Calculated properties

Crystal, Space group, System, lab value, Functional, Remark, Result
In2GaAlN4, Cm, -1% biaxial strain in the (001) plane, -, GFN1-xTB (tight binding), -, volume per atom 14.7 Å³ per atom
orthorhombic NiFe5, No. 65, -0.5% uniaxial deformation along [100], -, GGA-PBEsol, -, computed energy band gap 0.00 eV
spinel CdLu2S4, -, -, volume = 23.41 Å³/atom (diffraction), PET-OMat-S+D3(BJ) (machine-learned potential), -, volume per atom 23.7 Å³ per atom
tetragonal NbFeBa2O6, No. 123, ordered P4/mmm structure with 33% unlike-atom pairs, -, GGA-PBEsol, not the ground state, total magnetic moment per atom 0.39 μ_B/atom
cubic CoRh, No. 221, -, -, rSCAN, -, D(E) averaged from about 0.2 eV below to about 0.2 eV above E_F 0.699 states/eV per atom; mean Fermi speed 5.088 10⁵ m/s; spin polarization P close to the Fermi level -76.56 %; largest on-site spin moment 2.275 μB
monoclinic Sr2SeSO2, No. 9, "(001) biaxial strain, ε = +3%", -, PBE+D4, -, "computed direct gap E_g,dir 1.304 eV"
monoclinic Ru5Nb2Ti3, No. 10, -, -, DFT-LDA, -, D(E) averaged from about 0.2 eV below to about 0.2 eV above E_F 0.736 states/eV per atom
lautite (CuAsS), Pnma, +0.5% biaxial strain in the (010) plane, unstrained CuAsS (Pnma): volume = 19.37 Å³/atom (diffraction), PET-OMAD-S (machine-learned potential), -, volume per atom 19.0 Å³ per atom